First-principles data

SevenNet-l3i5 (machine-learned potential) gives orthorhombic TiTaW2 [Pmmm] (remark: without LO-TO splitting) a highest zone-center phonon frequency of 230 cm-1.

r²SCAN predicts that monoclinic LaNbO4 (lanthanum orthoniobate) [P21/c] (remark: without LO-TO splitting) has a highest zone-center phonon frequency of 810 cm-1. Measurements on LaNbO4 (monoclinic fergusonite, C2/c) find a highest zone-centre phonon of 803.4 cm⁻¹ (powder, 300 K, Raman spectroscopy).

rVV10 gives orthorhombic SbF3 (Swarts reagent) [Ama2] (remark: without LO-TO splitting) a highest zone-center phonon frequency of 520 cm-1.

GGA-PBEsol gives tetragonal TaTe4 (tantalum tetratelluride) [P4/mcc] (under +1.12% shear between [110] and [001]) (remark: without LO-TO splitting) a highest zone-center phonon frequency of 182 cm-1.

r2SCAN+D4 predicts that rhombohedral Ca2CdTeO6 [R3] (remark: without LO-TO splitting) has a highest zone-center phonon frequency of 714 cm-1.

GGA-PBEsol predicts that trigonal SnSiGe2 [P3m1] (remark: without LO-TO splitting) has a highest zone-center phonon frequency of 383 cm-1.

r2SCAN+D3(BJ) gives trigonal VTe2 (vanadium(IV) telluride) [P-3m1] (under +3.6% shear between [1-100] and [0001]) (remark: doubtful: the cells may be in different spin or electronic states, so their differences needn't come from the stated change; without LO-TO splitting) a highest zone-center phonon frequency of 266 cm-1.

GGA-PBEsol gives PdIn2 [I4/mcm] (+0.8% biaxial strain in the (100) plane) (remark: without LO-TO splitting) a highest zone-center phonon frequency of 201 cm-1.

r²SCAN predicts that stannite-type Cu2ZnSiTe4 (at a pressure of 6 GPa) (remark: without LO-TO splitting) has a highest zone-center phonon frequency of 383 cm-1.

GGA-PBEsol gives trigonal Y3SbTe2 [P-3m1] (remark: without LO-TO splitting) a highest zone-center phonon frequency of 183 cm-1.

SevenNet-l3i5 (machine-learned potential) predicts that orthorhombic TiNbRu4Al2 [Pmm2] (remark: without LO-TO splitting) has a highest zone-center phonon frequency of 333 cm-1.

r²SCAN gives orthorhombic Ta3Rh5 [Cmmm] ((001) plane strained biaxially by +0.8%) (remark: without LO-TO splitting) a highest zone-center phonon frequency of 209 cm-1.

PET-OMat-S (machine-learned potential) gives Nb3W2Al [P4/mmm] (remark: without LO-TO splitting) a highest zone-center phonon frequency of 301 cm-1.

GGA-PBEsol predicts that monoclinic Ti2Pd3 [C2/m] (remark: without LO-TO splitting) has a highest zone-center phonon frequency of 255 cm-1.

r²SCAN predicts that rhombohedral KIn2Cu3P2 [R-3m] (using the KNa2Cu3P2 cell parameters) (remark: without LO-TO splitting) has a highest zone-center phonon frequency of 332 cm-1.

GGA-PBEsol gives tetragonal SrAuIn2Ge [I4mm] (uniaxially strained by -0.5% along [110]) (remark: without LO-TO splitting) a highest zone-center phonon frequency of 205 cm-1.

GGA-PBEsol predicts that tetragonal Cu8PdPt [P4/m] (remark: without LO-TO splitting) has a highest zone-center phonon frequency of 244 cm-1.

LDA predicts that Sc2Se3 [Immm] (remark: without LO-TO splitting) has a highest zone-center phonon frequency of 284 cm-1.

GGA-PBEsol gives BaCa2Zn2 [Cmmm] (remark: without LO-TO splitting) a highest zone-center phonon frequency of 173 cm-1.

GGA-PBEsol gives BaYPt2 [P4/mmm] (remark: without LO-TO splitting) a highest zone-center phonon frequency of 178 cm-1.

GGA-PBEsol gives CdAs2 [I4122] (-0.8% uniaxial strain along [110]) (remark: without LO-TO splitting) a highest zone-center phonon frequency of 254 cm-1.

r²SCAN gives AgCuCdSnTe4 [I-4] (remark: without LO-TO splitting) a highest zone-center phonon frequency of 182 cm-1.

GGA-PBEsol gives TaW2Mo3 [P4/mmm] (remark: without LO-TO splitting) a highest zone-center phonon frequency of 262 cm-1.

SevenNet-0 (machine-learned potential) predicts that tetragonal PdCo8 [I4/mmm] (+3% (001) biaxial strain, out-of-plane dimension fixed) (remark: without LO-TO splitting) has a highest zone-center phonon frequency of 230 cm-1.